Task: estimate the HSE06+D3(BJ) result for w-indium(III) nitride (-1.6% biaxial strain in the (0001) plane).
Answer: calculated E<sub>g</sub> (direct) 0.715 eV
Experimentally, unstrained InN (P63mc) has a band gap of 0.7 eV (300 K, direct).

Task: estimate the DFT-PBE result for LuAg<sub>2</sub> (I4/mmm) (remark: without LO-TO splitting).
Answer: highest optical phonon frequency at Γ 132 cm-1

Task: estimate the DFT-PBEsol result for AuPdIn (F-43m).
Answer: ρ<sub>0λ</sub> averaged over transport directions 8.753 10⁻¹⁶ Ω m²

Q: What does DFT-PBEsol give for quartz (silicon dioxide) (P3<sub>1</sub>21) (+2.4% uniaxial strain along [0001])?
A: The length of lattice vector a is 4.955 Å, the c-axis length is 5.584 Å, the mass density is 2.521 g cm⁻³, the nearest-neighbor distance averaged over all atoms is 1.621 Å, the shortest center-to-vertex distance in the Si coordination polyhedron is 1.621 Å and the longest Si bond length in the first coordination shell is 1.625 Å.
When unstrained SiO2 (quartz, P3121) is measured, a = 4.903, c = 5.393 Å. When unstrained SiO2 (β-quartz (low-temperature form, trigonal), P3121) is measured, the density is 2.65 g/cm³ (293 K).

Task: estimate the WC result for VNbCN (Pmm2) (on the lattice of TaNbCN).
Answer: calculated band-gap energy 0.00 eV

Task: estimate the DFT-r2SCAN result for Ga<sub>2</sub>BP<sub>3</sub> (P3m1).
Answer: hole effective mass (harmonic mean over directions) 0.243 m_e

Q: What does BLYP give for C54 TiSi2 (Fddd)?
A: The DOS near E<sub>F</sub> (about ±0.2 eV) is 0.390 states/eV per atom.

Task: estimate the DFT-r2SCAN result for Ta2WIr (P4/mmm) (remark: without LO-TO splitting).
Answer: highest optical phonon frequency at Γ 193 cm-1

Q: What does DFT-PBE give for LiMg7 (P-6m2) (remark: doubtful)?
A: The mixing enthalpy (reference states: Mg and Li, both in space group P63/mmc) is -15.48 meV atom⁻¹.

Task: estimate the WC result for epsilon-zirconium(II) hydride.
Answer: DOS near E<sub>F</sub> (about ±0.2 eV) 0.194 states/eV per atom, avg. Fermi velocity v<sub>F</sub> 4.545 10⁵ m/s, intraband plasma frequency ω<sub>p</sub> (isotropic average) 3.733 eV, bare in-plane plasma frequency ω<sub>p</sub>,ab 3.644 eV, Drude plasma energy ħω_p along the c axis 3.905 eV and ρ<sub>0λ</sub> averaged over transport directions 19.36 10⁻¹⁶ Ω m²

Q: What does r2SCAN+rVV10 give for CaTl<sub>3</sub> (Pm-3m) (remark: doubtful: it includes the strain energy of another functional's geometry)?
A: The formation energy is -0.28 eV/atom.

Task: estimate the DFT-PBEsol result for zincblende cadmium(II) telluride (F-43m) (at 2 GPa).
Answer: electron band mass 0.06 m_e
Measurements on CdTe (F-43m) at ambient pressure find an electron mass of 0.1 m_e (298 K).

Q: What does EAM (force field) give for L10 AuCu (P4/mmm) (+1% biaxial strain in the (001) plane)?
A: The volume per atom is 14.4 Å3/atom.
As measured, unstrained AuCu (P4/mmm) has a volume of 14.39 Å³/atom (diffraction).

Task: estimate the PET-OMAD-S+D3(BJ) (machine-learned potential) result for cubic strontium dichloride.
Answer: bulk modulus K 42 GPa
Measurements on it find a bulk modulus of 37.88 GPa (fluorite, single crystal, 300 K, adiabatic, resonance).

Task: estimate the MS2 result for half-Heusler TiNiGe (F-43m).
Answer: calculated E<sub>g</sub> (direct) 1.458 eV

Q: What does DFT (LDA) give for AlB<sub>2</sub>N<sub>3</sub> (I-4m2) (+1% biaxial strain in the (100) plane, other dimensions held) (remark: doubtful)?
A: The hole effective mass (harmonic mean over directions) is 0.809 m_e.

Q: What does GW (G0W0@PBE) give for InPS<sub>4</sub> (I-4)?
A: The calculated E<sub>g</sub> (direct) is 3.744 eV.
Experiment gives it a band gap of 3.44 eV.

Q: What does DFT-PBE give for TiAl2Ru3 (P4/mmm)?
A: The DOS near E<sub>F</sub> (about ±0.2 eV) is 0.662 states/eV per atom.

Q: What does DFT-PBEsol give for Ruddlesden-Popper dibarium stannate (I4/mmm) (at 3 GPa)?
A: The lowest zone-center optical phonon frequency (negative if imaginary) is 92.57 cm-1, the directionally averaged lattice thermal conductivity κ<sub>L</sub> at room temperature is 5.459 W/(m K), the κ<sub>ph</sub>(300 K) perpendicular to the c axis is 5.771 W/(m K), the c-axis lattice thermal conductivity at room temperature is 4.835 W/(m K) and the direction-averaged lattice contribution to the thermal conductivity at room temperature with every element isotopically pure is 5.486 W/(m K).

Task: estimate the MACE-MPA-0+D3(BJ) (machine-learned potential) result for Zn2STe (R3m).
Answer: volume per atom 23.6 Å3/atom

Task: estimate the DFT-PBEsol result for half-Heusler yttrium platinum antimonide (at 2 GPa).
Answer: calculated E<sub>g</sub> (direct) 0.495 eV
Experiment gives YPtSb (F-43m) at ambient pressure a band gap of 0.16 eV (high-temperature resistivity).

Q: What does DFT-PBEsol give for scheelite-type HfSiO4 (I41/a)?
A: The volume per atom is 9.6 Å3/atom.
Experimentally, HfSiO4 (I41/amd) has a volume of 10.73 Å³/atom (diffraction).

Q: What does DFT-r2SCAN give for HfTiNbN<sub>3</sub> (I4mm)?
A: The DOS near E<sub>F</sub> (about ±0.2 eV) is 0.312 states/eV per atom.

Q: What does DFT-PBEsol give for ZrWAlC (P63mc) (on the lattice of NbWAlC)?
A: The ρ<sub>ph</sub>(300 K) in the ab plane is 20.74 μΩ·cm, the 300 K lattice-scattering resistivity along c is 104.5 μΩ·cm, the electron-phonon coupling strength λ is 0.429 and the electronic MFP λ<sub>e</sub> (T = 300 K) is 6.540 nm.